DFT results

rhombohedral Ge4SnS3Te2 (space group R3m); optB88-vdW (remark: doubtful: it includes the strain energy of another functional's geometry); enthalpy of formation: -0.32 eV atom⁻¹
AuCu5P (space group P4/mmm); DFT (LDA); enthalpy of formation: 0.02 eV atom⁻¹
tetragonal cesium beryllium antimonide (CsBe4Sb3) (space group P4/mmm); DFT-PBEsol; enthalpy of formation: 0.06 eV atom⁻¹
rhombohedral platinum iridium germanide (PtIr2Ge4) (space group R-3m); DFT-HSE06; enthalpy of formation: -0.39 eV atom⁻¹
Ti3Co2Cu (space group P4/mmm); BEEF-vdW; enthalpy of formation: -0.25 eV atom⁻¹
hexagonal intermetallic ZrAl2 (space group P6_222); MS-B86bl; enthalpy of formation: -0.15 eV atom⁻¹ [measured: ZrAl2 (P63/mmc): formation enthalpy -169 kJ/mol (give or take 0.023, at 298 K, by solution calorimetry)]
tetragonal intermetallic Cu2PtAl3 (space group P4/mmm); DFT-r2SCAN; enthalpy of formation: -0.48 eV atom⁻¹
cubic intermetallic SrZrIrAl (space group F-43m); DFT-r2SCAN; enthalpy of formation: -0.26 eV atom⁻¹
tetragonal calcium lutetium oxide (Ca2Lu2O5) (space group P4/mmm); MACE-MPA-0 (machine-learned potential); enthalpy of formation: -3.19 eV atom⁻¹
monoclinic rhodium telluride (Rh3Te4) (space group C2/m); DFT-r2SCAN; enthalpy of formation: -0.43 eV atom⁻¹
trigonal K2Ta2Se3S (space group P3m1); DFT-PBEsol; enthalpy of formation: -1.02 eV atom⁻¹
tetragonal lanthanum rhodium indium germanide (La2RhIn4Ge2) (space group I4/mmm); r²SCAN+rVV10 (remark: doubtful: it includes the strain energy of another functional's geometry); enthalpy of formation: -0.68 eV atom⁻¹
trigonal Pb2Sb2S3Po2 (space group P-3m1); PET-MAD-S 1.6 (machine-learned potential) (remark: doubtful: it includes the strain energy of another functional's geometry); enthalpy of formation: -0.36 eV atom⁻¹
orthorhombic intermetallic Sr4Ag3Sn (space group Pmm2); PET-OMat-S (machine-learned potential); enthalpy of formation: -0.39 eV atom⁻¹
trigonal NbW2S2Se4 (space group P3m1); r²SCAN+D3(BJ); enthalpy of formation: -0.83 eV atom⁻¹
orthorhombic calcium silver tin nitride (Ca4AgSnN2) (space group Amm2); DFT-r2SCAN; enthalpy of formation: -0.80 eV atom⁻¹